With HSE06, we obtain for TiRh2Al3 (P4/mmm) (-0.75% biaxial strain in the (001) plane) a DOS near E_F (about ±0.2 eV) of 0.296 states/eV per atom, a strain energy of 1.302 meV/atom and an average in-plane stress (tensile positive) of -1.797 GPa.

With PBEsol, we obtain for TiCr2SiC4 (P3m1) an elastic constant C33 of 267.2 GPa, an elastic constant C44 of 58.41 GPa, a VRH Poisson's ratio of 0.357, a polycrystalline longitudinal elastic wave velocity v_l of 8.183 km s⁻¹, a transverse sound velocity v_t of the polycrystalline aggregate of 3.862 km s⁻¹ and a Debye characteristic temperature from elastic data of 587.0 K.

With r2SCANh, we obtain for Cs2NaAuO (P4/mmm) a computed band gap E_g of 1.60 eV.

With MACE-MPA-0 (machine-learned potential), we obtain for Ti3Nb3Pt2 (Pmm2) a lowest q = 0 optical phonon frequency ν_opt (minus sign if imaginary) of 83.17 cm^-1.

With HSE06, we obtain for BaScMg (Imma) a computed band gap E_g of 0.00 eV.

Calculations on Li2ZrCl6 (lithium zirconium chloride) (R-3) with HSE06+D3 yield a computed direct gap E_g,dir of 5.101 eV.

With PBEsol, we obtain for BaLaNi2P2 (P-3m1) an elastic constant C33 of 146.8 GPa, an elastic constant C44 of 42.20 GPa, a VRH Poisson's ratio of 0.295, a polycrystalline longitudinal elastic wave velocity v_l of 4.932 km s⁻¹, a transverse sound velocity v_t of the polycrystalline aggregate of 2.660 km s⁻¹ and a Debye characteristic temperature from elastic data of 326.4 K.

Calculations on stannite copper zinc germanium sulfide (I-42m) (+1.6% uniaxial strain along [001]) with SCAN yield a computed band gap E_g of 0.72 eV. As measured, unstrained Cu2ZnGeS4 (stannite, I-42m) has a band gap of 2.25 eV (300 K, direct).

With LDA, we obtain for TiZn2Sn (P4/mmm) a DOS near E_F (about ±0.2 eV) of 0.314 states/eV per atom and a ⟨v_F⟩ of 6.037 10⁵ m/s.

Calculations on BeZn5S4Te2 (Cm) with PET-MAD-S 1.6 (machine-learned potential) yield an isotropic shear modulus μ (Hill approximation) of 31.78 GPa, a Young's modulus (Voigt–Reuss–Hill average) of 82.08 GPa, a VRH Poisson's ratio of 0.291, a polycrystalline longitudinal elastic wave velocity v_l of 4.822 km s⁻¹, a transverse sound velocity v_t of the polycrystalline aggregate of 2.617 km s⁻¹ and a Debye characteristic temperature from elastic data of 312.9 K.

With HSE06, we obtain for LaScNi2Al4 (Amm2) a computed band gap E_g of 0.00 eV.

With PET-OMAD-S (machine-learned potential), we obtain for LiAgAl2Se4 (I-42m) a formation energy per atom of -0.79 eV atom⁻¹.

Calculations on Sc2RuIn (P4/mmm) (at 1 GPa) with HSE03 yield a lowest q = 0 optical phonon frequency ν_opt (minus sign if imaginary) of 117.7 cm^-1.

Calculations on Ga2Al4AsSb5 (P3m1) with PBEsol yield a Debye characteristic temperature from elastic data of 282.8 K.

With PBEsol, we obtain for LaNi2BiC (Cmcm) a lowest q = 0 optical phonon frequency ν_opt (minus sign if imaginary) of 52.57 cm^-1.

With r2SCAN-L, we obtain for BaFI (P-6m2) a volume of 29.9 Å3/atom. Experiment gives BaFI (P4/nmm) a volume of 28.74 Å³/atom (diffraction).